Simulation summary

* SrNiReO6 (C2): r2SCAN+U nearest-neighbour bond length d(Re–O) 1.81 Å, nearest-neighbour bond length d(Ni–O) 1.85 Å, nearest-neighbour bond length d(Sr–O) 2.50 Å
* ScNbFe4 (F-43m): r2SCAN with spin–orbit coupling spin-only saturation magnetization μ₀M_s 0.99 T; vs experiment: Sc0.5Nb0.5Fe2 (alloy, P63/mmc): saturation moment per atom = 0.1433 μB (4 K, magnetometry)
* C18H13AuFP (P-1): HSE06 computed energy gap 3.8 eV
* In3Se (Imm2): r2SCAN+rVV10 ε′(633 nm) 1.7, imaginary part of the dielectric constant at a wavelength of 633 nm 23
* NbIr5 (Cmmm): r2SCAN volume per atom 15 A^3/atom
* ordered Y2PSe0.75S0.25 (R-3m): r2SCAN CIE 1976 lightness 45, a* -8, CIE 1976 b* coordinate -19, CIELAB chroma 21
* LiEu3SiO4Cl3 (Pmna): r2SCAN shear elastic modulus 24.9 GPa, tensile modulus 63.8 GPa, Poisson's ratio (μ) 0.28, volumetric mass density 4.95 g/cm3, bulk modulus −V(∂P/∂V) 48.3 GPa, universal anisotropy index (5G_V/GR + KV/KR − 6) 0.26
* Y2NiAuAl4 (Amm2): r2SCAN yttrium 4d occupation number per atom 2.2, occupied Y 4d band center relative to the Fermi level -2.42 eV, nickel 3d occupation number per atom 8.9, occupied Ni 3d band center relative to the Fermi level -2.20 eV, gold 5d occupation number per atom 9.5, occupied Au 5d band center relative to the Fermi level -6.22 eV
* Rb2CuCl2F2 (I4/mmm): r2SCAN+U nearest-neighbour bond length d(Cu–F) 2.24 Å, nearest-neighbour bond length d(Cu–Cl) 2.27 Å, nearest-neighbour bond length d(Rb–F) 2.89 Å
* CrBr2·2H2O (C2/m): r2SCAN+U+rVV10 hole eff. mass (20° from [10−1]) 1.1 m_0, hole eff. mass (16° from [101]) 2.8 m_0, m*h,b 15 m_0
* MoMnCo4 (F-43m): r2SCAN m(Mo) -0.72 μB, m(Mn) 3.53 μB, m(Co) 1.79 μB
* Ca8In2Sn (C2/m): r2SCAN net spin moment 0.1 μB/atom
* LiBaAuS2 (P2/c): r2SCAN+rVV10 E above hull 35 meV atom⁻¹, cohesion energy 4.20 eV atom⁻¹, volumetric mass density 5.57 g/cm3, DFT+SOC formation energy -1.436 eV atom⁻¹
* CrH2C4PO4 (Cmce): r2SCAN+rVV10 Bader volume averaged over Cr sites 8.2 Å³, Bader volume averaged over H sites 10.1 Å³, Bader volume averaged over C sites 9.5 Å³, Bader volume averaged over P sites 14.9 Å³, Bader volume averaged over O sites 18.6 Å³
* ScMgRh (I4mm): r2SCAN ΔEf -0.6 eV atom⁻¹
* Y5PtS4 (I4/mmm): r2SCAN volume per atom 22 A^3/atom